LDA run on CsCl-type TlI (Pm-3m) finished: VRH Poisson's ratio = 0.316, vL (polycrystal) = 2.321 km s⁻¹, polycrystalline transverse sound velocity = 1.204 km s⁻¹, Debye temperature from elastic constants = 124.3 K; vs experimental value: TlI (Cmcm): Debye temperature 103 K (polycrystal, calorimetric, specific heat at 1.7-20 K)